With DFT (r2SCAN), we obtain for rhombohedral CrPtO2 [R-3m] a Weiss temperature θ_W of -233 K.

Calculations on LaMn2C2 [Fddd] with DFT (r2SCAN) yield a Weiss temperature θ_W of -750 K.

With DFT (r2SCAN), we obtain for Ti3VCo2 [P4/mmm] a Weiss temperature θ_W of -83 K.

With DFT (r2SCAN), we obtain for Hf4Fe5Al [P4/mmm] a Weiss temperature θ_W of 486 K, a magnon bandwidth of 486 meV, a spin-wave exchange stiffness D of 1930 meV Å² and an A_exch of 13 pJ/m.

Calculations on trigonal Ga2Co2YLa [P-3m1] with DFT (r2SCAN) (remark: The state that began with all its spins parallel has lost its moments, and lies 76 meV per spin above this order in r2SCAN, which is far more than parallel spins do in the model. So its spins don't follow the model, and none of these values can be relied on) yield a Weiss temperature θ_W of -240 K.

With DFT (r2SCAN), we obtain for rhombohedral Ti3AlMg2S8 [R-3m] a Weiss temperature θ_W of 95 K.

With r2SCAN+U, we obtain for hexagonal AuEuSb [P63/mmc] a Weiss temperature θ_W of -12 K. In experiments on it, the Curie-Weiss temperature is -3.9 K (along c, from the magnetic susceptibility, on a single crystal).

Calculations on monoclinic CrMn2O4 [C2/c] with DFT (r2SCAN) yield a Weiss temperature θ_W of -274 K. Experimentally, CrMn2O4 (spinel) has a Curie-Weiss temperature of -300 K.

Calculations on triclinic MnRbO2 [P-1] with DFT (r2SCAN) yield a Weiss temperature θ_W of -395 K.

With DFT (r2SCAN), we obtain for monoclinic GdCBr [C2/m] a Weiss temperature θ_W of -13 K. As measured, it has a Curie-Weiss temperature of -37 K (magnetic susceptibility).

Calculations on hexagonal GaCoHf [P-62m] with DFT (r2SCAN) yield a Weiss temperature θ_W of 176 K.

With DFT (r2SCAN), we obtain for NiRu [Pmmn] a Weiss temperature θ_W of 72 K.

Calculations on tetragonal Ga2ZrSc2 [P4/mbm] with DFT (r2SCAN) yield a Weiss temperature θ_W of 141 K.

Calculations on cubic Cu3BiO4 [Pm-3n] with DFT (r2SCAN) yield a Weiss temperature θ_W of 46 K.

Calculations on CaCoGa2 [Cmcm] with DFT (r2SCAN) yield a Weiss temperature θ_W of 14 K.

With DFT (r2SCAN), we obtain for orthorhombic Bi3Co2La7 [Cmmm] a Weiss temperature θ_W of 111 K.

With DFT (r2SCAN), we obtain for hexagonal AlInCr4C2 [P-6m2] a Weiss temperature θ_W of -465 K.

With DFT (r2SCAN), we obtain for LaSc2Mg3 [P4/mmm] a Weiss temperature θ_W of -7.4 K.

Calculations on orthorhombic FeZr3N [Cmcm] with DFT (r2SCAN) yield a Weiss temperature θ_W of -251 K.

With DFT (r2SCAN), we obtain for MgCrIr2 [P4/mmm] a Weiss temperature θ_W of -271 K.

Calculations on monoclinic Mn2YBC [Cm] with DFT (r2SCAN) yield a Weiss temperature θ_W of -502 K.

Calculations on rhombohedral CrVC2 [R-3m] with DFT (r2SCAN) (remark: With all its spins parallel, the crystal lies 13 meV per spin above this order in r2SCAN, which is far more than in the model. So its spins don't follow the model, and none of these values can be relied on) yield a Weiss temperature θ_W of 309 K.

Calculations on tetragonal TiZr2Si2 [P4/mbm] with DFT (r2SCAN) yield a Weiss temperature θ_W of -191 K.

Calculations on tetragonal Ni2CoW [I-4m2] with DFT (r2SCAN) yield a Weiss temperature θ_W of -225 K.